FeCrTeO6 in #113 was studied in r²SCAN+U, where its mean atomic volume equals 10.6 A^3/atom. ZnInGaO4 in #11 was studied in r²SCAN+rVV10, where its mean atomic volume equals 11.6 A^3/atom. NaBiS2 in #141 was studied in r²SCAN, where its mean atomic volume equals 23.4 A^3/atom. Within r²SCAN, gamma2-Mn5Al8 in R3m is found to have a mean atomic volume of 14.3 A^3/atom. In experiments on Tl2TeS3 (Pnma), the volume is 27.41 Å³/atom (293 K, diffraction). Within r²SCAN, Tl2TeS3 in Pnma is found to have a mean atomic volume of 28.8 A^3/atom. Within r²SCAN, Y4N3 in #166 is found to have a mean atomic volume of 17.4 A^3/atom. Within r²SCAN+rVV10, CsAsBr4 in #14 is found to have a mean atomic volume of 35.5 A^3/atom. Experimentally, NdBO3 (P-1) has a volume of 12.10 Å³/atom (293 K, diffraction). Within r²SCAN, H-NdBO3 is found to have a mean atomic volume of 12.3 A^3/atom. Experiment gives Zr2N2S (P63/mmc) a volume of 14.47 Å³/atom (diffraction). beta-Zr2N2S was studied in r²SCAN+rVV10, where its mean atomic volume equals 14.5 A^3/atom. Within r²SCAN, HfNi2B2 in #139 is found to have a mean atomic volume of 10.1 A^3/atom. ZrCd in #129 was studied in r²SCAN, where its mean atomic volume equals 21.8 A^3/atom. LaGd7Ni8O16 in P-1 was studied in HSE, where its mean atomic volume equals 16.3 A^3/atom.